First-principles data

Zn2SSe [Pmc21], (010) surface, 20.5 Å film by HSE06@PBE -> VBM depth below vacuum 6.4 eV
rhombohedral Sb2Se3, two-dimensional crystal, 3 layers thick by r2SCAN+rVV10 -> VBM depth below vacuum 5.3 eV; vs expt.: Sb2Se3 (orthorhombic, Pbnm setting, Pnma): ionisation energy 5.13 eV ((100) face, XPS valence band edge and secondary electron cut-off)
Mg2Ge, (111)-oriented film, with a thickness of about 11 Å by PBE -> VBM depth below vacuum 3.3 eV
(11-20)-oriented wurtzite GaAs surface, 8.0 Å thick layer by PBE+D3 -> VBM depth below vacuum 5.0 eV; vs expt.: GaAs (F-43m): ionisation energy 5.56 eV
(001)-oriented ullmannite-type PdSbS surface [P2_13, No. 198], 12.5 Å thick layer by r²SCAN -> VBM depth below vacuum 5.0 eV
geikielite (MgTiO3) [R-3, No. 148], (0001) surface plane, 9.2 Å thick layer by PBEsol -> VBM depth below vacuum 6.0 eV
(010)-oriented In2AlPAs2 surface [Cm, No. 8], 4.2 Å thick layer by LDA -> VBM depth below vacuum 5.5 eV
(11-20)-oriented ordered Sn0.25Ge0.75 surface [R3m, No. 160], 6.4 Å layer with hydrogen surface passivation by r²SCAN -> VBM depth below vacuum 4.8 eV
(11-20)-oriented ordered Ga0.5Al0.5N surface [R3m, No. 160], 4.7 Å thick layer by PBE -> VBM depth below vacuum 5.4 eV
(100)-oriented beta-Ga2O3 surface [C2/m, No. 12], 6.0 Å thick layer by revPBE+D3(BJ) -> VBM depth below vacuum 7.0 eV
RbBH4, (001)-oriented film, thickness ≈ 10 Å, indices referred to the ordered cell, Cl substituted for the outermost H by revPBE -> VBM depth below vacuum 3.7 eV
Sb2S3 [R-3m], sheet, 1 layer by rev-vdW-DF2 -> VBM depth below vacuum 6.1 eV
(100)-oriented SbVO4 surface [I-4m2, No. 119], 3.9 Å thick layer by PBE -> VBM depth below vacuum 6.8 eV
(001)-oriented ordered Hf0.5Ti0.5O2 surface [P2/c, No. 13], 10.2 Å thick layer by RPBE -> VBM depth below vacuum 5.9 eV
(110)-oriented HfSiO4 surface [F-43m, No. 216], 8.7 Å thick layer by PBE -> VBM depth below vacuum 5.9 eV
(11-20)-oriented ordered Mg0.5Zn0.5O surface [P3m1, No. 156], 9.9 Å thick layer by r2SCAN+rVV10 -> VBM depth below vacuum 6.0 eV